the (100) tetragonal BaCdSbF surface [P4/nmm, no. 129] (d_slab = 9.1 Å) was studied in DFT (PBEsol), where its surface energy equals 0.6 J/m².
orthorhombic Pb3CdSn2Te3Se3 [Amm2, no. 38] was studied in DFT (r2SCAN) (remark: doubtful: it includes the strain energy of another functional's geometry), where its energy of formation equals -0.5 eV per atom.
Within DFT (r2SCAN), a Hg-for-Al substitution in rock-salt AlAs [Fm-3m, no. 225] (1 of 16 replaced) (remark: doubtful) is found to have a substitution energy of 1.4 eV.
Within DFT (PBEsol), the (110) surface of NbRuCoAl [P4mm] (8.7 Å film) is found to have a work function of 4.6 eV.
tetragonal scheelite BiVO4 [I41/a] was studied in DFT (PBE) (remark: doubtful: it includes the strain energy of another functional's geometry), where its energy of formation equals -1.9 eV per atom.
Within DFT-LDA, the (101) body-centered tetragonal C surface (H-terminated 4.3 Å slab) is found to have a surface energy relative to the bulk and H2 molecules of -0.730 J/m².
A neutral O-site vacancy (site 2 of 2) in tetragonal SrCaAl2O6 [P4/mmm, no. 123] (relative to the pure elements, supercell of 30 atoms) was studied in MACE-MPA-0 (machine-learned potential), where its defect formation energy equals 0.1 eV.
the (11-20) trigonal Sc3C2F surface [P-3m1, no. 164] (d_slab = 6.6 Å) was studied in rSCAN, where its ionization potential equals 3.4 eV.
the (010) monoclinic ordered Si0.5Ge0.5 surface [Cm, no. 8] (H-terminated 3.9 Å slab) was studied in DFT (PBEsol), where its ionization potential equals 5.0 eV.
A 2D sheet of Sn2Ge2H (F-terminated in place of the outermost H) was studied in DFT-LDA, where its work function equals 7.3 eV.
Within DFT (PBE), the (010) orthorhombic ordered Sc0.6In0.4N surface [Immm, no. 71] (d_slab = 4.6 Å) is found to have an electron affinity of 3.0 eV.
Within SevenNet-l3i5 (machine-learned potential), a neutral Al antisite on the Ta site in tetragonal ordered Ta0.5Nb0.5Al3 [P4/mmm, no. 123] (relative to the pure elements, supercell of 32 atoms) is found to have a defect formation energy of 1.8 eV.
Within RPBE, tetragonal ScTaRuFe [P4mm, no. 99] is found to have a density of states within about 0.2 eV of the Fermi level of 0.354 states/eV per atom, a spin polarisation near the Fermi level of 37.59 % and a largest spin moment on one atom of 0.338 μB.
Experiment gives Ba2YNbO6 (Fm-3m) a band gap of 3.8 eV (powder, diffuse reflectance). Within HSE06@PBE, cubic double perovskite Ba2YNbO6 is found to have a theoretical band gap of 4.9 eV.
triclinic HfPbSi4N8 [P1, no. 1] was studied in SevenNet-l3i5 (machine-learned potential), where its energy of formation equals -0.6 eV per atom.
The (110) surface of YAl2N3 [Cmc21] (15.0 Å film) was studied in DFT (PBEsol), where its electron affinity equals 1.6 eV.
Y4O4BrCl3 [I4mm] was studied in DFT (PBEsol) (remark: doubtful: it includes the strain energy of another functional's geometry), where its energy of mixing from YOCl and YOBr in the P4/nmm structure equals 19.75 meV/atom.
Within DFT (PBEsol), triclinic CoAs2 [P-1, no. 2] is found to have a lattice constant a of 5.807 Å, a lattice constant b of 5.855 Å and a lattice constant c of 5.914 Å.
In experiments on bulk BP (sphalerite), the band gap is 2.1 eV (298 K, approximate). Within DFT (r2SCAN), the (11-20) wurtzite BP surface (d_slab = 7.9 Å) is found to have a theoretical band gap of 1.3 eV.
Within DFT (PBE), the (11-20) rhombohedral ordered Cd0.5Zn0.5O surface [R3m, no. 160] (d_slab = 3.4 Å) is found to have an ionization potential of 5.5 eV.
monoclinic Ta4MoWC2N4 [Cm, no. 8] was studied in PET-OMat-S (machine-learned potential), where its energy of formation equals -0.8 eV per atom.
The (110) surface of HfPtBi [I4mm] (9.7 Å film) was studied in DFT (PBE), where its work function equals 4.0 eV.
Within DFT (PBEsol), the (010) monoclinic ordered Zr0.5Hf0.5O2 surface [P21/m, no. 11] (d_slab = 5.2 Å) is found to have a mean distance to the nearest neighbour of 2.006 Å, a distance between the film's outermost nuclei of 3.649 Å and a shortest distance between two atoms of 1.955 Å.
The (010) surface of Ga3AsSb2 [Imm2] (12.9 Å film) was studied in DFT-LDA (remark: doubtful: it includes the strain energy of another functional's geometry), where its surface energy equals 0.6 J/m².